Simulation summary

- CaSn [Cmcm]: DFT-PBEsol calculated band-gap energy 0.00 eV
- GeBi2Te4, sheet: PW91 (remark: doubtful) ionization energy 4.71 eV
- HfZrSi2O8 [I-4m2]: DFT-PBE E_form -3.18 eV atom⁻¹
- TiO2 [P3221], (0001) in-plane biaxial strain of +1.5%: DFT-PBEsol (remark: doubtful) direction-averaged hole mass mh (harmonic mean) 1.541 m0; vs observed: unstrained TiO2 (anatase, I41/amd): hole mass = 0.8 m_e (298 K)
- Al3P2As [P3m1], [0001] axis strained uniaxially by -0.5%: DFT-PBEsol strain-induced change in total energy 0.256 meV per atom, longitudinal stress in uniaxial tension (+) or compression (−) -0.731 GPa
- Y3AlO6 [R3]: MACE-MPA-0 (machine-learned potential) G_Hill 68.28 GPa, Hill-averaged Young's modulus 177.9 GPa, C11 277.1 GPa, C12 136.7 GPa, C13 92.49 GPa, C33 194.4 GPa
- WMoSe2Te2 [P3m1], +1.5% biaxial strain in the (0001) plane: HSE06@PBE calculated band-gap energy 0.79 eV
- delafossite CuAlO2 [R-3m]: PBE+D3(BJ) (remark: doubtful) direction-averaged hole mass mh (harmonic mean) 2.043 m0; vs observed: hole mass = 0.9 m_e (delafossite 3R, single crystal, in the basal plane, 300 K, ARPES)
- orthorhombic SrSnO3 [Pnma]: DFT (r2SCAN) total-energy difference E − E_Pm-3m -34.59 meV per atom
- MgSn2O4 [Imma]: DFT (r2SCAN) (remark: doubtful: it includes the strain energy of another functional's geometry) E_form -1.96 eV atom⁻¹
- MnFe2Co [Cmmm]: DFT-PBEsol volume per atom 10.8 Å^3/atom
- WSe3 [P4/nmm]: PW91 (remark: doubtful: it includes the strain energy of another functional's geometry) total-energy difference E − E_P4/ncc 244.2 meV per atom